r2SCAN predicts that an orthorhombic RuB₂(1 0 0) slab (14.2 Å film) has a work function of 5.0 eV.
rev-vdW-DF2 gives a sheet of SnBiSbTe₄ [R3m, No. 160] (2 layers) (remark: doubtful) an ionization energy of 5.0 eV.
PBEsol gives an Al₂CTe(112̄0) slab [R3m, No. 160] (5.4 Å film) an electron affinity of 4.2 eV.
MACE-MPA-0 (machine-learned potential) gives Si₇Sb [R3m, No. 160] (close pair) an interaction energy of the pair (negative for attraction) of 0.154 eV.
r2SCAN+rVV10 gives CoC2N2S2 [C2/m] a lattice constant a of 10.20 Å, a lattice constant b of 3.584 Å and a lattice constant c of 5.925 Å. Experiment gives CoC2N2S2 (C2/m) a = 10.612, b = 3.709, c = 6.14 Å (1.5 K, neutron powder diffraction, on the paper's own axes).
optB88-vdW gives an ordered Ta₀.₂₅Nb₀.₇₅As₀.₂₅P₀.₇₅(0 1 0) slab [Cm, No. 8] (5.0 Å film) a density of states within about 0.2 eV of the Fermi level of 0.638 states/eV per atom.
PBE+D3(BJ) predicts that NbSe₂ [P6₃/mmc, No. 194] has a volume of 20 Å³ per atom. Experiment gives it a volume of 21.44 Å³/atom (diffraction).
r2SCAN predicts that the neutral point defect Hfᵢ in HfSn₃O₈ [C222, No. 21] (36-atom cell, from the pure elements) has a formation energy of 0.9 eV.
r2SCAN predicts that a CoAl₇(1 1 0) slab [P2/m, No. 10] (4.8 Å film) (remark: doubtful) has a density of states within about 0.2 eV of the Fermi level of 0.334 states/eV per atom.
LDA predicts that a hexagonal NbSi₂(0001) slab (4.4 Å film) (remark: doubtful: it includes the strain energy of another functional's geometry) has a surface energy of 2.4 J/m².
PBEsol predicts that the (010) surface of InGaAl2Sb4 [Cm] (6.6 Å film) (remark: doubtful) has a work function of 4.8 eV.
RPBE predicts that an YNbO₄(0 0 1) slab [P2/c, No. 13] (10.5 Å film) has an electron affinity of 3.3 eV.
LDA predicts that the point defect Hf_Zr in CaZrO₃ [P3m1, No. 156] (under +2% of biaxial strain in the (0001) plane (on the ordered crystal's own axes), 1 in 6) (remark: doubtful) has a substitution energy of -0.2 eV.
HSE06@PBE gives BAs [P6̄m2, No. 187] a theoretical smallest direct gap of 1.082 eV. In experiments on BAs (F-43m), the smallest direct gap is 4.12 eV (298 K, ellipsometry).
PET-OMAD-S (machine-learned potential) gives a TlBi₂(112̄0) slab [P6/mmm, No. 191] (11.5 Å film) a surface energy of 0.3 J/m².
LDA predicts that a (001) film of NbC (about 9 Å thick, with Cr for the outermost Nb) has a density of states within about 0.2 eV of the Fermi level of 0.710 states/eV per atom, a spin polarisation near the Fermi level of 45.70 % and a largest spin moment on one atom of 1.355 μB.
PBE predicts that the neutral point defect Siᵢ in ordered Si₀.₃Ge₀.₇ [R3m, No. 160] (40-atom cell, Si-rich) (remark: doubtful: it includes the strain energy of another functional's geometry) has a formation energy of 3.5 eV.
r2SCAN predicts that the (010) surface of La3LuO6 [Cm] (7.7 Å film) has a mean distance to the nearest neighbour of 2.237 Å, a distance between the film's outermost nuclei of 6.282 Å and a shortest distance between two atoms of 2.091 Å.
PET-OMAD-S (machine-learned potential) gives Te2MoO9 [Cmmm] a volume of 15 Å³ per atom.
LDA predicts that ordered Sb₂Se₀.₅STe₁.₅ [P1, No. 1] (remark: doubtful: the gap is so narrow that the bands may be inverted) has a hole mass (harmonic mean over directions) of 0.182 m_e.
PET-MAD-S 1.6 (machine-learned potential) predicts that NaGaF4 [Cmcm] has a shear modulus (Hill average) of 36.04 GPa, a Young's modulus (Hill average) of 91.39 GPa, a highest zone-centre vibration of the computed cell of 623.6 cm⁻¹, a Poisson's ratio (Hill average) of 0.268, a longitudinal speed of sound in a polycrystal of 5.600 km/s and a transverse speed of sound in a polycrystal of 3.153 km/s.
WC predicts that LaLuRh₆B₄ [P6/mmm, No. 191] (remark: doubtful: it includes the strain energy of another functional's geometry) has an energy of mixing from LaRh3B2 and LuRh3B2 in the P6/mmm structure of 8.699 meV/atom.
PBE gives ScAlO₃ [R3̄c, No. 167] a volume of 10 Å³ per atom. Experimentally, ScAlO3 (Pnma) has a volume of 9.30 Å³/atom (diffraction).
PBEsol predicts that an InGa₂As₃(112̄0) slab [P3m1, No. 156] (6.2 Å film) has an electron affinity of 4.7 eV.
PBEsol predicts that β-LiPb [Pm3̄m, No. 221] has a theoretical band gap of 0.0 eV.
PBE gives ordered BeZn₃S₃Te₀.₅Se₀.₅ [Pm, No. 6] (remark: doubtful: it includes the strain energy of another functional's geometry) a formation energy of -0.7 eV per atom.
PBE predicts that a PbCaO₂(1 0 0) slab [Pmma, No. 51] (9.8 Å film) has an ionization energy of 3.4 eV.
PBE predicts that the neutral point defect V_Hf in BaPbHf₂O₆ [Pmm2, No. 25] (30-atom cell, from the pure elements) has a formation energy of 14.7 eV.
vdW-DF2 gives a CaCdS₂O₈(0 1 0) slab [Amm2, No. 38] (10.4 Å film) an electron affinity of 4.2 eV.
PBEsol predicts that a TiSi2-type TiGe₂(0 0 1) slab (8.8 Å film) has a work function of 4.0 eV.
PBE+D3(BJ) gives the neutral point defect V_Mo in NbMoS₂Se₂ [P6̄m2, No. 187] (24-atom cell, from the pure elements) a formation energy of 5.2 eV.
r2SCAN+rVV10 gives Si substituting for Al (site 2 of 3) in Ga5Al3Se8 [P3m1] (1 in 12) (remark: doubtful: it includes the strain energy of another functional's geometry) a substitution energy of 2.4 eV.